revTPSS run on ordered Zr₀.₅Ti₀.₅O₂ [No. 109], under an applied pressure of 3 GPa finished: cell volume per atom = 11.6 Å³/atom
SCAN run on rock-salt CdTe, -0.75% (110) biaxial strain finished: cell volume per atom = 27.7 Å³/atom [experiment: unstrained CdTe (F-43m): volume 34.01 Å³/atom (diffraction)]